| compound | symmetry | functional | remark | bulk modulus [GPa] | experiment |
|---|---|---|---|---|---|
| tetragonal K2RbNbO4 | I-4, no. 82 | DFT-PBEsol | - | 33 | - |
| tetragonal Pt2CuZn | P4/mmm, no. 123 | DFT-PBEsol | - | 214 | - |
| tetragonal InAl2P2As | I-4m2, no. 119 | GFN1-xTB (tight binding) | - | 68 | - |
| monoclinic CsNaSn2O3 | C2, no. 5 | DFT-PBEsol | - | 16 | - |
| orthorhombic K2Li4AsSb | Pmm2, no. 25 | HISS | - | 20 | - |
| monoclinic VRh | P2/m, no. 10 | PET-OMat-S (machine-learned potential) | - | 219 | - |
| trigonal ZrCr2SiC4 | P3m1, no. 156 | MACE-MPA-0 (machine-learned potential) | - | 110 | - |
| orthorhombic Ta2NbAsB2 | Amm2, no. 38 | DFT-HSE06 | doubtful: the cell is unstable against strain in DFT | 197 | - |
| tetragonal Rb2CrBr4 | I4/mmm, no. 139 | PET-OMat-S (machine-learned potential) | - | 16 | - |
| rhombohedral LaHfN2 | R-3m, no. 166 | DFT-PBEsol | - | 198 | - |
| Y2PtAg | Fm-3m | DFT-HSE06 | - | 91 | - |
| tetragonal GaAlPBi | P-4m2, no. 115 | DFT-r2SCAN | - | 61 | - |
| tetragonal RbInF2Cl2 | P4/mmm, no. 123 | PET-MAD-S 1.6 (machine-learned potential) | - | 45 | - |
| MgZnInSn | P3m1 | PET-MAD-S 1.6 (machine-learned potential) | - | 43 | - |
| trigonal VMo2AlN4 | P3m1, no. 156 | PET-OMAD-S (machine-learned potential) | - | 236 | - |
| tetragonal BaCaAgAu2 | I-4m2, no. 119 | DFT-PBEsol | - | 52 | - |
| BaCuAuF6 | C2 | DFT-PBEsol | - | 42 | - |
| rhombohedral Mg3ZnSTe3 | R3m, no. 160 | DFT-PBEsol | - | 43 | - |
| TaPt2Ag | I4/mmm | DFT-PBEsol | - | 252 | - |
| orthorhombic ReCoB2 | Amm2, no. 38 | MACE-MPA-0 (machine-learned potential) | - | 341 | - |
| orthorhombic zirconium germanate | Cmmm, no. 65 | DFT-PBEsol | - | 218 | ZrGeO4 (I41/a): bulk modulus = 238 GPa (high-pressure angle-dispersive powder X-ray diffraction) |
| triclinic Au2ZnSnS3Se | P1, no. 1 | DFT-PBEsol | - | 40 | - |
| hexagonal BaAuO2 | P63/mmc, no. 194 | DFT-PBEsol | - | 52 | - |
| cubic RuGaGe | F-43m, no. 216 | PET-OMat-S (machine-learned potential) | - | 118 | - |